First-principles data

Formula	Space group	experimental value	Functional	Volume [Å³ per atom]
ordered Mg2Si0.5Ge0.5	R-3m	-	r²SCAN+D3(BJ)	21
tetragonal bismuthyl chloride	-	volume 18.52 Å³/atom (diffraction)	SevenNet-l3i5+D3(BJ) (machine-learned potential)	19
SnZnSe2	R3m	-	PBE+D3(BJ)	27
YScGa2N4	C2/m	-	PET-MAD-S 1.6 (machine-learned potential)	11
ordered Ge0.8Si0.2	C2/m	-	PBEsol	22
ordered Hf0.25Ti0.75O2	I-42m	-	PBEsol	10
Co2NiSi6	Immm	-	PBEsol	13
WAlN2	P3m1	-	PBEsol	11
MnCoNi6	P4/mmm	-	PBEsol	11
VNbSe5	P2/m	-	PBEsol	25
Na3AgLi4S4	P-43m	-	PBE+D3(BJ)	18
3C-carborundum	F-43m	volume 10.35 Å³/atom (diffraction)	PET-MAD-S 1.6 (machine-learned potential)	10
AlGa3Sb3Bi	Pmm2	-	PET-MAD-S 1.6 (machine-learned potential)	30
NbMoW2S3Se5	Pm	-	PBE+D3(BJ)	19
AlGa2N3	Cmc21	-	MACE-MPA-0 (machine-learned potential)	11
hexagonal FeTe	P63/mmc	volume 17.67 Å³/atom (diffraction)	PBE	19
RuTiO4	Cmmm	-	PBE	11
YAlO3 (yttrium monoaluminate)	P3m1	YAlO3 (P63/mmc): volume 12.34 Å³/atom (diffraction)	PBE	13
Zn3Ga2O6	Cm	-	PBE	12
Y3ThN4	Pm-3m	-	PBEsol	15
FeCo2Pd5	Pm	-	MACE-MPA-0 (machine-learned potential)	14
BiSbSeTe2	C2/m	-	r²SCAN+D3(BJ)	32
ScAlO3	C2/m	ScAlO3 (Pnma): volume 9.30 Å³/atom (283 K, diffraction)	MACE-MPA-0 (machine-learned potential)	12
luzonite-type In0.25Ga0.75P	-	-	PBE	22